Calculated properties

PbLuMn2Te8 in P3m1 by r2SCAN+rVV10, for the best-conducting or the mean polarisation (remark: above a zero of ε1 at 0.35 eV that is too damped to count) -> energy of the lowest plasmon for the best-conducting or the mean polarisation 16.11 eV
CaCo<sub>2</sub>Zn<sub>2</sub> intermetallic in I4/mmm, #139, (102)-oriented surface by r2SCAN -> work function 3.17 eV
YBeC5 in Amm2, (101) surface by r2SCAN -> surface energy 1.42 J/m2
Y3NiRh2 in P-3m1 by r2SCAN -> calculated band gap 0.00 eV
Pb<sub>5</sub>S<sub>4</sub>Se in I4/m, #87, temperature: 300 by Boltzmann equation in r2SCAN -> mean width of the phonons, as a share of their frequency, at 300 K by the Boltzmann equation in r2SCAN 15.01 %
B<sub>2</sub>Be<sub>2</sub>F<sub>4</sub>H<sub>3</sub>N<sub>3</sub> in P3, #143 by r2SCAN+rVV10 -> calculated least direct gap 3.92 eV
potassium iron disulfide in C2/m, #12 by r2SCAN -> volume 25.7 Å³/atom; vs lab value: KFeS2 (C2/c): volume = 24.80 Å³/atom (diffraction)
Pb2UO2(PO4)2 in P-1 by r2SCAN's bands fitted to HSE06's (with spin-orbit coupling) -> band gap of the bands used, in HSE06 with spin-orbit coupling 3.73 eV
B<sub>2</sub>HfO<sub>5</sub> in Pmn2<sub>1</sub>, #31 by HSE06 -> calculated least direct gap 6.06 eV, calculated band gap with spin-orbit coupling 5.91 eV
titanium ruthenium beryllium silicide Ti<sub>2</sub>Ru<sub>4</sub>BeSi in I4<sub>1</sub>/amd, #141 by r2SCAN -> volume 13.0 Å³/atom
tantalum vanadium phosphide TaVP<sub>4</sub> in Pmc2<sub>1</sub>, #26 by r2SCAN (remark: the magnetic order is undecided) -> largest atomic moment 0.92 μB, magnetisation 0.13 T, size of the spin polarisation at Fermi level 26 %, lead of parallel spins over the best other order 1 meV per magnetic atom
CsK3ZnO3 in Cc by r2SCAN -> shear modulus 9.7 GPa, Young's modulus 26.4 GPa
LiBe2BO4 in Pc by r2SCAN -> energy above competing phases 41 meV/atom
P<sub>4</sub>Pd<sub>3</sub>S<sub>2</sub> in P2<sub>1</sub>/c, #14 by r2SCAN+rVV10 -> density 5.30 g/cm³, energy above competing phases 10 meV/atom, cohesive energy 4.23 eV/atom
calcium cadmium arsenide Ca<sub>2</sub>CdAs<sub>2</sub> in Pnma, #62 by HSE06 -> formation energy -1.03 eV/atom
magnesium cobaltite in P2/m, #10 by r2SCAN -> lattice thermal conductivity in its best direction at 300 K by the Boltzmann equation in r2SCAN 47.10 W/(m K), ratio of the lattice thermal conductivity to the linear expansion at 300 K in r2SCAN 4.33 MW/m
scandium gallium oxide ScGaO<sub>3</sub> in P6<sub>3</sub>cm, #185, temperature: 300 by Boltzmann equation in PET-MAD, on a structure that the potential relaxed and DFT didn't -> share of the lattice thermal conductivity that is tunnelling between modes at 300 K by the Boltzmann equation in a learned potential 6.44 %, share of the heat-carrying phonons' scattering that is by four-phonon collisions at 300 K by the Boltzmann equation in a learned potential 4.3 %, free path beyond which half of the heat is carried at 300 K by the Boltzmann equation in a learned potential 56.2 nm, lattice thermal conductivity along a at 300 K by the Boltzmann equation in a learned potential 11.18 W/(m K), lattice thermal conductivity along b at 300 K by the Boltzmann equation in a learned potential 11.18 W/(m K), lattice thermal conductivity along c at 300 K by the Boltzmann equation in a learned potential 13.18 W/(m K)
Lu2CrTh3O12 in Cmme by HSE06 -> calculated band gap 3.43 eV
Ti6CoIr in Pm-3 by r2SCAN -> net magnetic moment 0.28 μB/atom
LiInPb<sub>2</sub> intermetallic in P4/mmm, #123 by r2SCAN -> volume 26.2 Å³/atom
osmium tungsten telluride OsW<sub>2</sub>Te<sub>4</sub> in P-1, #2, temperature: 300 by r2SCAN+rVV10 -> lattice thermal conductivity in its best direction at 300 K by the Boltzmann equation in r2SCAN 6.78 W/(m K), mean lattice thermal conductivity with one isotope of each element at 300 K by the Boltzmann equation in r2SCAN 6.42 W/(m K), share of the heat-carrying phonons' scattering that is by four-phonon collisions at 300 K by the Boltzmann equation in r2SCAN 1.8 %, free path beyond which half of the heat is carried at 300 K by the Boltzmann equation in r2SCAN 129.6 nm, lattice thermal conductivity along a at 300 K by the Boltzmann equation in r2SCAN 6.42 W/(m K), lattice thermal conductivity along b at 300 K by the Boltzmann equation in r2SCAN 6.32 W/(m K)
palladium ruthenium oxide Pd<sub>3</sub>RuO<sub>8</sub> in R-3m, #166 by r2SCAN -> shear modulus 40 GPa, Young's modulus 105 GPa
AsBeInTe(01-18) in R3m, #160 by r2SCAN+rVV10 -> surface energy 0.63 J/m2
TiPdPb in P-4m2 by r2SCAN -> shear modulus 36 GPa, Young's modulus 99 GPa